{"formula": "L10 CuPd", "sg": "P4/mmm", "xc": "r2SCAN", "remark": "doubtful", "density of states N(E) averaged over approximately E_F ± 0.4 eV [states/eV per atom]": 0.576}
{"formula": "Li3P", "sg": "Fm-3m", "xc": "PBE0", "calculated minimum direct band gap [eV]": 5.059}
{"formula": "B3N2As", "sg": "I-4m2", "xc": "PBE", "CBM effective mass [m_0]": 0.29}
{"formula": "AuAg2In", "sg": "P-3m1", "xc": "PET-MAD-S 1.6 (machine-learned potential)", "remark": "without LO-TO splitting", "highest-frequency Γ mode without LO–TO splitting [cm^-1]": 165}
{"formula": "indium monochloride", "sg": "Fm-3m", "xc": "TASK", "CBM effective mass [m_0]": 0.36}
{"formula": "GeSiC2", "sg": "P-4m2", "xc": "PBEsol", "remark": "without LO-TO splitting", "highest-frequency Γ mode without LO–TO splitting [cm^-1]": 778}
{"formula": "MgZnSSe", "sg": "Pmm2", "case": "+0.8% biaxial strain in the (010) plane", "xc": "PBEsol", "Voigt-Reuss-Hill Poisson ratio ν_VRH": 0.336, "polycrystalline P-wave velocity [km/s]": 4.898, "transverse elastic wave velocity in the polycrystal [km/s]": 2.436, "elastic Debye temperature θ_D [K]": 287.9}
{"formula": "theta-Al2Cu", "sg": "I4/mcm", "xc": "PBEsol", "C33 [GPa]": 194.7, "C44 [GPa]": 28.70, "Voigt-Reuss-Hill Poisson ratio ν_VRH": 0.324, "polycrystalline P-wave velocity [km/s]": 6.090, "transverse elastic wave velocity in the polycrystal [km/s]": 3.109, "elastic Debye temperature θ_D [K]": 425.5, "measured": "Poisson's ratio 0.34 (4.2 K, ultrasonic pulse-echo), Debye temperature 402 K (single crystal, from elastic constants, pulse-echo-overlap elastic constants at 4.2 K)"}
{"formula": "D022 titanium trialuminide", "xc": "r2SCAN", "heat of formation [eV per atom]": -0.44, "measured": "formation enthalpy -34 kcal/mol"}
{"formula": "TiNiGe half-Heusler", "case": "at 3 GPa", "xc": "AM05", "calculated minimum direct band gap [eV]": 1.480}
{"formula": "rock-salt strontium monosulfide", "case": "at 6 GPa", "xc": "PBEsol", "remark": "without LO-TO splitting", "highest-frequency Γ mode without LO–TO splitting [cm^-1]": 223, "measured": "SrS (Fm-3m) at ambient pressure: zone-centre TO phonon 185 cm⁻¹"}
{"formula": "InAlN2", "sg": "R-3m", "case": "+3.38% shear strain between [1-100] and [0001]", "xc": "PBEsol", "compression modulus [GPa]": 214}
{"formula": "fluorite-type platinum dialuminide", "xc": "PBE+rVV10L", "calculated VBM–CBM gap [eV]": 0.00, "measured": "band gap 0 eV (a metal, no gap)"}
{"formula": "TiS", "sg": "P-6m2", "xc": "revTPSS", "mean atomic volume [Å^3/atom]": 14.7, "measured": "TiS (R-3m): volume 14.86 Å³/atom (diffraction)"}
{"formula": "B1 rubidium fluoride", "xc": "PBE", "mean atomic volume [Å^3/atom]": 23.7, "measured": "volume 22.43 Å³/atom (diffraction)"}
{"formula": "B1 carborundum", "xc": "r2SCAN", "mean atomic volume [Å^3/atom]": 8.2, "measured": "SiC (R3m): volume 10.33 Å³/atom (diffraction)"}
{"formula": "dipotassium telluride", "sg": "Fm-3m", "xc": "PET-OMAD-S (machine-learned potential)", "remark": "without LO-TO splitting", "highest-frequency Γ mode without LO–TO splitting [cm^-1]": 109}
{"formula": "InAl2P2As", "sg": "I-4m2", "case": "+3% biaxial strain in the (001) plane, other dimensions held", "xc": "HSE06@PBE", "calculated minimum direct band gap [eV]": 2.171}
{"formula": "HfTi2C2N", "sg": "P-3m1", "xc": "PET-OMat-S (machine-learned potential)", "C44 [GPa]": 171.3, "Voigt-Reuss-Hill Poisson ratio ν_VRH": 0.220, "polycrystalline P-wave velocity [km/s]": 7.681, "transverse elastic wave velocity in the polycrystal [km/s]": 4.605, "elastic Debye temperature θ_D [K]": 686.4}
{"formula": "NbSiAs", "sg": "P4/nmm", "case": "-3.6% biaxial strain in the (001) plane", "xc": "PBEsol", "calculated VBM–CBM gap [eV]": 0.00, "measured": "unstrained NbSiAs (P4/nmm): band gap 0 eV (a metal, no gap)"}
{"formula": "RhCuAl", "sg": "F-43m", "xc": "PBEsol", "density of states N(E) averaged over approximately E_F ± 0.2 eV [states/eV per atom]": 0.454, "mean magnitude of the group velocity on the Fermi surface [10⁵ m/s]": 5.726, "Voigt–Reuss–Hill shear modulus [GPa]": 6.49, "Hill-averaged Young's modulus [GPa]": 19.20, "C11 [GPa]": 162.1, "C12 [GPa]": 147.3}
{"formula": "AlB2-type zirconium boride", "case": "+1.6% uniaxial strain along [11-20]", "xc": "rev-vdW-DF2", "density of states N(E) averaged over approximately E_F ± 0.2 eV [states/eV per atom]": 0.100, "elastic strain energy [meV per atom]": 4.238, "uniaxial stress (+ tensile, − compressive) [GPa]": 7.991}
{"formula": "B2NP", "sg": "P-4m2", "case": "-1% biaxial strain in the (001) plane", "xc": "GFN1-xTB (tight binding)", "mean atomic volume [Å^3/atom]": 8.6}
{"formula": "AlB2-type scandium diboride", "case": "at 15 GPa", "xc": "PBEsol", "relative volume variation [%]": -6.416}
{"formula": "pyrite ferrous disulfide", "xc": "GW (G0W0 from PBE)", "remark": "doubtful: the gap is so narrow that the bands may be crossed or inverted", "calculated minimum direct band gap [eV]": 0.173}
{"formula": "bcc elemental rubidium", "xc": "PBE+SOC", "density of states N(E) averaged over approximately E_F ± 0.2 eV [states/eV per atom]": 0.761, "mean magnitude of the group velocity on the Fermi surface [10⁵ m/s]": 8.090, "free-carrier plasma energy averaged over all directions [eV]": 4.339, "⟨ρλ⟩ (orientational average) [10⁻¹⁶ Ω m²]": 22.21, "measured": "plasma energy 3.65 eV (from optical plasma edge, core polarisation neglected)"}
{"formula": "WSiC2", "sg": "P-4m2", "xc": "PBEsol", "density of states N(E) averaged over approximately E_F ± 0.2 eV [states/eV per atom]": 0.474}
{"formula": "ScInAl2N4", "sg": "R3m", "xc": "PBEsol", "remark": "without LO-TO splitting", "highest-frequency Γ mode without LO–TO splitting [cm^-1]": 711}
{"formula": "Ti3AlC", "sg": "Pm-3m", "xc": "LDA", "mean atomic volume [Å^3/atom]": 13.8}
{"formula": "zinc-blende AlAs", "sg": "F-43m", "case": "-2% biaxial strain in the (111) plane", "xc": "GFN1-xTB (tight binding)", "mean atomic volume [Å^3/atom]": 21.1, "measured": "unstrained AlAs (F-43m): volume 22.67 Å³/atom (diffraction)"}
{"formula": "w-BN", "sg": "P63mc", "case": "+2% biaxial strain in the (10-10) plane", "xc": "LDA", "calculated minimum direct band gap [eV]": 7.850, "measured": "BN (hexagonal (h-BN), P63/mmc): smallest direct gap 6.4 eV (film, 300 K, photocurrent spectroscopy)"}
{"formula": "CsCl-type LaIn", "xc": "r2SCAN", "density of states N(E) averaged over approximately E_F ± 0.2 eV [states/eV per atom]": 0.462, "mean magnitude of the group velocity on the Fermi surface [10⁵ m/s]": 4.192}